Simulation summary

Crystal	Space group	System	Theory	Remark	Result	experiment
triclinic Ge1 Hf1 N8 Si2 Zn4	#1	-	GLLB-SC	doubtful	hole mass (harmonic mean over directions) 2.077 m_e	-
vacancy-ordered double perovskite cesium hexabromostannate	#225	-	DFT (PBE)	-	bulk modulus 8 GPa	bulk modulus 11 GPa (powder, synchrotron X-ray diffraction to 20 GPa)
cubic yttrium monoxide	#216	biaxially strained by -2% in the (110) plane	CHGNet 0.3.0 (machine-learned potential)	-	volume 17.9 Å³/atom	-
cubic Ba1 O6 Sr1 Zr2	#225	-	HSE06@PBE	-	calculated band gap 5.16 eV	-
magnesium oxide	-	sheet	DFT (r2SCAN)	-	ionization energy 5.19 eV	-
rhombohedral Al1 Ga1 O3	#161	biaxially strained by +1.2% in the (0001) plane	WC	-	calculated smallest direct gap 4.024 eV	Al1 Ga1 O3 (alloy, R-3c): band gap 6.45 eV (film, XPS energy-loss onset)
Pb2AsTaO6	Fm-3m	-	DFT (PBE)	-	calculated smallest direct gap 1.138 eV	-
HfZr3N4	P4/mmm	+2.4% biaxial strain in the (001) plane	DFT (PBEsol)	doubtful: it includes the strain energy of another functional's geometry	energy relative to the unstrained cell 41.50 meV/atom	-